Calculated properties

When orthorhombic Sr4IrNiO8 [Cmmm, orthorhombic] is calculated with r2SCAN, the net magnetization is 0.00 μB/atom.
We ran PBE+D3(BJ) on trigonal SnPt2S6 [P-31m, trigonal] (ε_biax = +2% in the (0001) plane) and found that its lowest zone-centre optic mode frequency (negative when imaginary) is 81.45 cm-1.
We ran PBE0 on Ca2BiTaO6 [P21/c] and found that its calculated energy band gap is 1.60 eV.
We ran PBE on monoclinic NiCuSe2S2 [P2/m, monoclinic] and found that its average volume per atom is 17.7 Å³ per atom.
We ran rVV10 on orthorhombic ordered PbS0.5Se0.5 [Pmmn, orthorhombic] (1.5 GPa) and found that its calculated density is 7.751 g/cm^3, its mean nearest-neighbour (NN) spacing is 2.996 Å and its minimum nearest-neighbour distance for Pb is 2.969 Å.
We ran PBE on monoclinic Ga2AlN3 [Cm, monoclinic] (uniaxially strained by +3% along [100]) and found that its average volume per atom is 11.7 Å³ per atom.
We ran EAM (force field) on tetragonal ZrAl3 (ε_biax = +4.5% in the (001) plane) (remark: doubtful: it relaxed to a cell whose proportions differ from the given one's by over 8%) and found that its energy relative to the unstrained structure is 1.061 meV/atom and its mean in-plane normal stress in the tension-positive convention is 0.062 GPa.
We ran PET-MAD-S 1.6 (machine-learned potential) on trigonal CdHgZnS3 [P3m1, trigonal] (ε_biax = +2% in the (0001) plane) (remark: without LO-TO splitting) and found that its highest-frequency Γ mode without LO–TO splitting is 316 cm-1.
When tetragonal ordered In0.5Ga0.5Bi [P4/mmm, tetragonal] (ε_biax = +4.5% in the (001) plane) is calculated with PET-OMat-S (machine-learned potential) (remark: doubtful: it relaxed to a cell whose proportions differ from the given one's by over 8%), the energy relative to the unstrained structure is 17.22 meV/atom and the mean in-plane normal stress in the tension-positive convention is 2.180 GPa.
When hexagonal RbF [P63/mmc, hexagonal] is calculated with PBE, the energy per atom referenced to the Pm-3m structure is -68.63 meV/atom.
We ran Stillinger-Weber (force field) on CdHgZnTe3 [P3m1] (-3.6% biaxial strain in the (0001) plane, other dimensions held) and found that its lowest zone-centre optic mode frequency (negative when imaginary) is 37.43 cm-1.
We ran r2SCAN on hexagonal ZrN [P63/mmc, hexagonal] and found that its density of states N(E) averaged over approximately EF ± 0.2 eV is 0.326 states/eV per atom.
When monoclinic ordered MgS0.25Se0.75 [Pm, monoclinic] is calculated with SevenNet-0 (machine-learned potential), the heat of formation is -1.29 eV/atom.
When chalcopyrite AgGaTe2 is calculated with PBE, the average volume per atom is 31.7 Å³ per atom. Measurements on AgGaTe2 (I-42d) find a volume of 29.51 Å³/atom (diffraction).
When 4H-SrMnO3 [P63/mmc] is calculated with LAK (remark: not the ground state; doubtful: it includes the strain energy of another functional's geometry), the energy per atom referenced to the C2221 structure is 2.38 meV/atom.
We ran PBEsol on HfTiO4 [Pc] (-2.4% biaxial strain in the (001) plane, other dimensions held) and found that its lowest zone-centre optic mode frequency (negative when imaginary) is 133.3 cm-1.
We ran revTPSS on triclinic Mg4SnGeSi2N8 [P1, triclinic] and found that its average volume per atom is 11.9 Å³ per atom.
We ran PBE on tetragonal GeIn2S2Te2 [I-4m2, tetragonal] and found that its calculated density is 5.582 g/cm^3, its mean nearest-neighbour (NN) spacing is 2.681 Å, its lattice parameter along the a axis is 5.979 Å, its lattice parameter c is 10.35 Å and its mean distance between the indium site and the 6 closest atoms is 2.904 Å.
We ran PBE on cubic FeCoZnSi [F-43m, cubic] (9 GPa) and found that its net magnetization is 0.86 μB/atom.
When tetragonal HfGeO4 [I41/a, tetragonal] is calculated with revPBE (remark: doubtful), the electron effective mass m* is 0.45 m0.
We ran PBE+U on tetragonal Na2Ni2Zn4O7 [P42/mnm, tetragonal] and found that its maximum site-projected spin moment is 1.790 μ_B.
When orthorhombic TiPdSi2 [Pmmm, orthorhombic] is calculated with PBEsol, the average volume per atom is 13.8 Å³ per atom.
We ran PET-MAD-S 1.6 (machine-learned potential) on rhombohedral ordered InP0.5Sb0.5 [R3m, rhombohedral] and found that its lowest zone-centre optic mode frequency (negative when imaginary) is 44.28 cm-1.
We ran PBEsol+D3 on monoclinic ordered Ge0.75Si0.25O2 [C2/m, monoclinic] (uniaxially strained by -2.4% along [100]) and found that its energy relative to the unstrained structure is 2.636 meV/atom and its tension-positive uniaxial stress is -4.075 GPa.